Y3LuNi4Sb4 (space group P-43m) by PBEsol -> incompressibility 103 GPa
NbMo3 (space group Cmmm) by PBEsol -> incompressibility 254 GPa
Sr4TeO3 (space group Pm-3m) by PBEsol -> incompressibility 57 GPa
delafossite copper aluminum oxide (space group R-3m) by PET-OMAD-S (machine-learned potential) -> incompressibility 180 GPa [measured: bulk modulus = 200 GPa (high-pressure X-ray diffraction)]
vanadium (V) (space group Im-3m) by MS2 -> incompressibility 216 GPa [measured: bulk modulus = 158 GPa]
hcp scandium by PBE -> incompressibility 55 GPa [measured: bulk modulus = 56.7 GPa (α, hcp, 300 K)]
Ti2Ag (space group I4/mmm) by PET-OMAD-S (machine-learned potential) -> incompressibility 104 GPa
antiperovskite Sc3AlC (space group Pm-3m) by PBEsol -> incompressibility 106 GPa
LaMgBN (space group P4/nmm) by PET-OMat-S (machine-learned potential) -> incompressibility 89 GPa
ordered Cd0.5Zn0.5O (space group R3m) by PET-OMAD-S (machine-learned potential) -> incompressibility 116 GPa
zinc silicon nitride (ZnSiN2) (space group P3m1), (0001)-plane biaxial strain: -1% by PBEsol -> incompressibility 197 GPa
AlBNAs (space group R3m) by PBEsol -> incompressibility 153 GPa
Ag2H (space group P-3m1) by PBEsol -> incompressibility 122 GPa
HgZnSe2 (space group P3m1) by PBEsol -> incompressibility 56 GPa
HfVMoC2 (space group R3m) by PBEsol -> incompressibility 240 GPa
zinc-blende cadmium sulfide (space group F-43m), (001)-plane biaxial strain: -1.2% by PBEsol -> incompressibility 63 GPa [measured: unstrained CdS (greenockite, P63mc): bulk modulus = 60.7 GPa (single crystal, 298 K, adiabatic, constant electric field)]
TlSe-type thallium indium ditelluride by PET-OMAD-S (machine-learned potential) -> incompressibility 24 GPa [measured: bulk modulus = 19.4 GPa (tetragonal TlSe-type (B37), powder, high-pressure synchrotron XRD)]
CuAu-ordered GaAlN2 (space group P-4m2) by PBEsol -> incompressibility 195 GPa
SnH2 (space group I4/mmm) by LDA -> incompressibility 56 GPa
ordered AlP0.5Sb0.5 (space group P-4m2), +2% axial strain in the [100] direction by PBEsol -> incompressibility 65 GPa
indium(I) iodide (InI) (space group Cmcm) by PBEsol -> incompressibility 21 GPa
NbRe2 (space group P-3m1) by PBEsol -> incompressibility 314 GPa
Cu3In2GaO6 (space group C2/m) by PBEsol -> incompressibility 144 GPa
ordered PbSe0.75S0.25 (space group Pm-3m) by PBEsol -> incompressibility 55 GPa
ordered Hf0.5Zr0.5N (space group P4/mmm) by r²SCAN -> incompressibility 273 GPa
TaRuN (space group P4/nmm) by PET-OMAD-S (machine-learned potential) -> incompressibility 302 GPa
wurtzite InSb (space group P63mc) by PET-OMAD-S (machine-learned potential) -> incompressibility 46 GPa [measured: InSb (zincblende, F-43m): bulk modulus = 47 GPa]
ZrSiC2 (space group P3m1), +1.2% axial strain in the [11-20] direction by PBEsol -> incompressibility 162 GPa
α-tin, (110)-plane biaxial strain: +1.5% by PBEsol -> incompressibility 38 GPa [measured: unstrained Sn (α (diamond cubic), Fd-3m): bulk modulus = 42.6 GPa]
GaAl2N3 (space group P-3m1) by PBEsol -> incompressibility 253 GPa
ordered Sc0.25Al0.5Ga0.25N (space group R-3m) by PBEsol -> incompressibility 239 GPa
AlNbC2 (space group P-6m2) by PBEsol -> incompressibility 230 GPa